First-principles data

Experimentally, BiSeI (Pnma) has a smallest direct gap of 1.39 eV (film, room-temperature photoluminescence peak). At the LDA level, BiSeI [P2₁/m] (-1% (100) biaxial strain) shows a calculated smallest direct gap of 1.473 eV. At the LDA level, B4BiAsSb2 [Amm2] shows a calculated smallest direct gap of 0.536 eV.